NbWMo2S8 [Pmm2]; GFN1-xTB (tight binding) (remark: without LO-TO splitting); top optical phonon 407 cm⁻¹
Al2 C1 Os6 [P4/mmm, tetragonal]; GGA-PBE; energy of formation 0.25 eV per atom
ZrSiTe [P4/nmm], +0.5% biaxial strain in the (100) plane; r2SCAN+rVV10; lowest optical phonon at the zone centre (negative if imaginary) 71.08 cm⁻¹
Ba2 O6 Sn1 Ti1 [Fm-3m, cubic], on the lattice of Ba2ZrSnO6; GGA-PBE; lowest optical phonon at the zone centre (negative if imaginary) 100.7 cm⁻¹; mean electronic relative permittivity 5.598; long-wavelength refractive index (mean over directions) 2.366; birefringence (extraordinary less ordinary index) 0.000
Ge2 Si1 [I-4m2, tetragonal], -2% biaxial strain in the (110) plane; PET-MAD-S 1.6 (machine-learned potential) (remark: without LO-TO splitting); top optical phonon 410 cm⁻¹
Fe5 Mn1 [P-3m1, trigonal], -0.75% biaxial strain in the (0001) plane; MEAM (force field); energy relative to the unstrained cell 1.439 meV/atom; mean in-plane stress, positive in tension -2.637 GPa
ordered In0.5Al0.5Sb [P-4m2, tetragonal], -2.25% biaxial strain in the (001) plane, other dimensions held; revPBE; calculated smallest direct gap 0.944 eV
Ca1 Cs1 H3 [Pm-3m, cubic]; LDA; static permittivity 9.8
Se2 W1, 2D form, +1% biaxial strain in its plane; rSCAN; ionization potential 5.43 eV
Be3 Ca1 O4 [P-62c, hexagonal]; GGA-PBE; energy of formation -2.75 eV per atom
Br1 Li1 [F-43m, cubic]; GGA-PBEsol; Poisson's ratio (Hill average) 0.366; transverse speed of sound in a polycrystal 1.445 km/s; elastic Debye temperature 167.0 K [experiment: Br1 Li1 (Fm-3m): Poisson's ratio = 0.256 (298 K, isotropic value quoted from compiled elastic data); Br1 Li1 (NaCl structure, Fm-3m): Debye temperature = 246.8 K (from elastic constants, zero pressure); Br1 Li1 (rock salt, Fm-3m): transverse speed of sound = 2.059 km/s (300 K, Hill average of single-crystal elastic constants, ultrasonic pulse)]
HfNbO4 [Pmmn]; GGA-PBE; longest distance from O to its first shell of neighbours 2.064 Å
ordered NiSi0.25Ge0.75 [Pmn21, orthorhombic], +3% uniaxial strain along [001], other dimensions held; vdW-DF-cx; density of states within about 0.4 eV of the Fermi level 0.317 states/eV per atom
Mo1 N2 Ta1 [Imm2, orthorhombic], -2.4% uniaxial strain along [010]; PET-OMAD-S (machine-learned potential); volume 10.1 Å³ per atom
wurtzite InP [P63mc]; HSE06+D3(BJ); calculated smallest direct gap 1.579 eV [experiment: InP (P63mc): band gap = 1.42 eV (nanostructure, 300 K, photoluminescence)]
Ni [Im-3m, cubic]; GGA-PBE; density of states within about 0.2 eV of the Fermi level 1.616 states/eV per atom; mean Fermi velocity 2.738 10⁵ m/s; spin polarisation near the Fermi level -68.59 %; largest spin moment on one atom 0.616 μB [experiment: Ni (Fm-3m): ordered moment = 0.62 μB (for Ni, neutron scattering)]
Mn1 O6 Rb1 V1 [Imma, orthorhombic]; LDA; longest distance from Mn to its first shell of neighbours 1.776 Å
Al1 I1 Mg1 Se2 [P2/m, monoclinic]; GGA-PBEsol; lattice constant a 4.610 Å; lattice constant b 3.693 Å; lattice constant c 8.068 Å; density 4.134 g/cm³; mean distance to the nearest neighbour 2.593 Å; β of the conventional cell 100.6 °
In1 O3 Sc1 [P63/mmc, hexagonal], +1.5% biaxial strain in the (0001) plane, other dimensions held; rev-vdW-DF2 (remark: doubtful); hole mass (harmonic mean over directions) 0.654 m_e
Hf2TiVO8 [P2/m]; SevenNet-0 (machine-learned potential); shear modulus (Hill average) 85.57 GPa; Young's modulus (Hill average) 227.0 GPa; Poisson's ratio (Hill average) 0.326; longitudinal speed of sound in a polycrystal 6.911 km/s; transverse speed of sound in a polycrystal 3.510 km/s; elastic Debye temperature 516.9 K
Ta [Fm-3m, cubic]; GGA-PBEsol; density 16.50 g/cm³; mean distance to the nearest neighbour 2.953 Å; lattice constant a 4.177 Å; mean distance from the Ta site to its 12 nearest neighbours 2.953 Å [experiment: Ta (Im-3m): density = 16600 kg/m³ (at STP)]
Co1 Pd2 Pt1 Si4 [Pm, monoclinic]; GGA-PBEsol; lattice constant a 5.446 Å; lattice constant b 3.419 Å; lattice constant c 5.932 Å; density 8.707 g/cm³; mean distance to the nearest neighbour 2.353 Å; β of the conventional cell 90.43 °
Ge2 Ni1 Ru1 [Pmc21, orthorhombic], +2.4% biaxial strain in the (001) plane; r²SCAN; density of states within about 0.2 eV of the Fermi level 0.216 states/eV per atom; energy relative to the unstrained cell 12.66 meV/atom; mean in-plane stress, positive in tension 5.964 GPa
anti-NiAs-type NbN, +2% uniaxial strain along [0001]; GGA-PBE; density of states within about 0.2 eV of the Fermi level 0.193 states/eV per atom; mean Fermi velocity 4.344 10⁵ m/s; energy relative to the unstrained cell 7.095 meV/atom; uniaxial stress, positive in tension 10.68 GPa
karrooite (MgTi2O5) [Cmcm], at 5 GPa; GGA-PBEsol (remark: doubtful); mean electron mass 1.71 electron masses
NiAs-type RhBi; AM05; volume 20.5 Å³ per atom [experiment: volume = 20.55 Å³/atom (diffraction)]
ordered Mg0.6Zn0.4O [C2/m, monoclinic]; GGA-PBE; shortest distance from Mg to its first shell of neighbours 2.115 Å; longest distance from Mg to its first shell of neighbours 2.141 Å
Al1 In1 P1 Sb1 [Pmm2, orthorhombic]; GGA-PBEsol; lattice constant a 4.205 Å; lattice constant b 4.274 Å; lattice constant c 6.004 Å; density 4.532 g/cm³; mean distance to the nearest neighbour 2.522 Å; shortest distance from Al to its first shell of neighbours 2.437 Å
MnAs4 [P-1]; PET-OMat-S (machine-learned potential); energy of formation -0.09 eV per atom
TiMoS2Se2, sheet; GGA-PBE; work function 5.19 eV
Pt1 Re1 Se4 [P3m1, trigonal], at 0.5 GPa; GGA-PBE; density of states within about 0.2 eV of the Fermi level 0.539 states/eV per atom; spin polarisation near the Fermi level 79.38 %; largest spin moment on one atom 0.805 μB
Cd2 Mg2 S1 Se1 Te2 [Pmm2, orthorhombic], +0.5% biaxial strain in the (001) plane; GGA-PBE; volume 30.5 Å³ per atom